DFT results

r²SCAN gives rocksalt SnSe (space group Fm$\bar{3}$m) a bulk modulus of 54 GPa. When SnSe (alpha-SnSe, GeS type, orthorhombic Pnma) is measured, the bulk modulus is 31.1 GPa (synchrotron powder XRD in DAC).

r²SCAN gives MoZr$_{5}$N$_{6}$ (space group P$\bar{6}$m2) a cell volume per atom of 12 Å³ per atom.

PET-MAD-S 1.6 (machine-learned potential) predicts that Sc$_{2}$AgCu (space group P4mm) has a C$_{44}$ of 49.57 GPa, a Poisson's ratio (Voigt–Reuss–Hill average) of 0.302, a polycrystalline P-wave velocity of 4.558 km/s, an aggregate shear-wave velocity V$_{S}$ of 2.427 km/s and a Debye temperature from elastic constants of 302.8 K.

r²SCAN predicts that BaSnTi$_{2}$O$_{6}$ (space group Amm2) has a computed minimum direct band gap of 2.252 eV.

PBE gives SrMgH4 (space group P4/mmm) a unit-cell edge length a of 3.724 Å, a lattice parameter c of 5.431 Å, a density of 2.556 g/cc and a mean NN distance of 2.242 Å.

HSE06 predicts that Mg$_{2}$ZnO$_{3}$ (space group I4/mmm) has a computed minimum direct band gap of 5.141 eV.

PET-OMAD-S (machine-learned potential) gives rock-salt CdTe (space group Fm-3m) (on the lattice of HgTe) a bulk modulus of 48 GPa. In the lab, CdTe (6-coordinate, Fm-3m) shows a bulk modulus of 68.7 GPa (high-pressure phase).

WC gives ordered Ta$_{1.5}$Nb$_{0.5}$C (space group P2$_{1}$/m) (remark: doubtful: it includes the strain energy of another functional's geometry) an E$_{f}$ of -0.6 eV atom⁻¹.

PBE gives rocksalt SnSb (space group Fm$\bar{3}$m) a bulk modulus of 51 GPa.

r²SCAN gives ordered Cd$_{0.2}$Hg$_{0.2}$Zn$_{0.6}$S (space group R3m) (+0.8% equibiaxial strain in (0001)) a computed minimum direct band gap of 1.179 eV.

MACE-MPA-0 (machine-learned potential) predicts that GdHgCd (space group P6$_{3}$/mmc) has a bulk modulus of 56 GPa.

PBE+U gives Na$_{3}$V$_{2}$SbO$_{6}$ (space group C2/m) a cell volume per atom of 12 Å³ per atom.

LDA gives ordered Hf$_{0.5}$Zr$_{0.5}$O$_{2}$ (space group Pmmn) a longest center-to-vertex distance in the Zr coordination polyhedron of 2.324 Å.

PBEsol predicts that MgCuO2 (space group P-6m2) has a density of 4.612 g/cc, a mean NN distance of 2.007 Å, a unit-cell edge length a of 3.475 Å, a lattice parameter c of 4.126 Å and a mean distance between the copper site and the 4 closest atoms of 2.021 Å.

r²SCAN predicts that Ca$_{3}$Ga$_{8}$ (space group Immm) (-1% equibiaxial strain in (001)) has a unit-cell edge length a of 4.224 Å, a lattice parameter b of 4.252 Å, a lattice parameter c of 25.58 Å, a density of 4.901 g/cc, a mean NN distance of 2.678 Å and a minimum first-shell distance around Ca of 3.214 Å.

optB88-vdW predicts that fluorite-type CoSi$_{2}$ (space group Fm$\bar{3}$m) has a density of states N(E) averaged over approximately E$_{F}$ ± 0.2 eV of 0.359 states/eV per atom, a ⟨v$_{F}$⟩ of 7.301 10⁵ m/s, an isotropic shear modulus μ (Hill approximation) of 62.12 GPa, an E$_{Hill}$ of 164.9 GPa, a C$_{11}$ of 217.7 GPa and a C$_{12}$ of 130.2 GPa. As measured, it has a Young's modulus of 160 GPa, a C11 of 225 GPa (single crystal, 298 K, ultrasonic) and a C12 of 138 GPa (single crystal, 298 K, ultrasonic).